First-principles data

1. Ta3Nb2C5 (R-3m), +2% uniaxial strain along [11-20]: LAK density of states within about 0.2 eV of the Fermi level 0.318 states/eV per atom
2. cubic spinel cadmium indate: DFT-PBE lattice constant a 9.318 Å, density 6.667 g/cm³, mean distance to the nearest neighbour 2.217 Å, shortest distance from In to its first shell of neighbours 2.215 Å, longest distance from In to its first shell of neighbours 2.215 Å [experiment: a = 9.115 Å (spinel), density 6.92 g/cm³ (spinel, powder)]
3. TiMoN2 (P-6), +4.5% biaxial strain in the (0001) plane: optB88-vdW computed band gap 0.00 eV
4. La₃Ti₂N₃O₄ (I-4m2, tetragonal): vdW-DF-cx hole mass (harmonic mean over directions) 0.610 m_e
5. Ti₃P₂S₃ (P-62m, hexagonal), (0001) in-plane biaxial strain of -0.5%: PET-MAD-S 1.6 (machine-learned potential) volume 16.9 Å³ per atom
6. Pt2AuAg (C2/m): EAM (force field) volume 15.6 Å³ per atom
7. BaAlSn (P-6m2, hexagonal), in the BaAlGe lattice: DFT (r2SCAN) bulk modulus 73 GPa
8. Pd4GeV (P-6m2): vdW-DF-C09 (remark: doubtful: it includes the strain energy of another functional's geometry) energy of formation -0.23 eV per atom
9. A15 trichromium silicide: DFT (LDA) density of states at the Fermi level 0.675 states/eV per atom
10. AuCu6 (R-3m), -1.5% uniaxial strain along [0001]: PET-OMat-S (machine-learned potential) volume 12.9 Å³ per atom
11. h-boron nitride (P6₃/mmc, hexagonal): rev-vdW-DF2 volume 8.9 Å³ per atom [experiment: volume 9.04 Å³/atom (diffraction)]
12. Y₄P₂Te₃ (P-6m2, hexagonal): DFT (LDA) volume 28.4 Å³ per atom
13. Ge₃C (P2₁/m, monoclinic): PET-OMAD-S (machine-learned potential) lowest optical phonon at the zone centre (negative if imaginary) -582.1 cm⁻¹
14. Na₂MnO₃ (C2/m, monoclinic): DFT (r2SCAN) largest spin moment on one atom 2.970 μB
15. Rb2WI6 (Fm-3m): PET-OMat-S (machine-learned potential) (remark: without LO-TO splitting) top optical phonon 153 cm⁻¹
16. Ge₄S₃Se₅ (C2, monoclinic), +2% (001) biaxial strain, out-of-plane dimension fixed: SevenNet-l3i5 (machine-learned potential) energy relative to the unstrained cell 3.019 meV/atom, mean in-plane stress, positive in tension 0.832 GPa
17. Mg2Pb (Fm-3m), -0.75% biaxial strain in the (001) plane: DFT-PBEsol (remark: without LO-TO splitting) top optical phonon 224 cm⁻¹
18. ZrCoP (Pnma, orthorhombic): DFT-PBE lattice constant a 6.337 Å, lattice constant b 3.697 Å, lattice constant c 7.152 Å
19. Ag₂Y (Fd-3m, cubic), in the Li₂Y lattice: DFT-PBE bulk modulus 51 GPa
20. NbV₂MoS₆ (R3, rhombohedral), (0001) in-plane biaxial strain of +1.5%: DFT-PBEsol net moment 0.08 μB per atom
21. MoSe2, sheet, on the lattice of MoS2: DFT-PBEsol hole mass (harmonic mean over directions) 0.784 m_e
22. Ga₄Te₂SeS (P3m1, trigonal), (0001) in-plane biaxial strain of +1.2%: PET-MAD-S 1.6+D3(BJ) (machine-learned potential) (remark: without LO-TO splitting) top optical phonon 304 cm⁻¹
23. AlBNAs (R3m), -0.75% biaxial strain in the (0001) plane: DFT (r2SCAN) computed smallest direct gap 1.051 eV
24. SbSe₃ (P4/mmm, tetragonal), strained +1.8% in shear between [001] and [100]: DFT (r2SCAN) density of states within about 0.2 eV of the Fermi level 0.557 states/eV per atom, energy relative to the unstrained cell 0.301 meV/atom, shear stress 0.211 GPa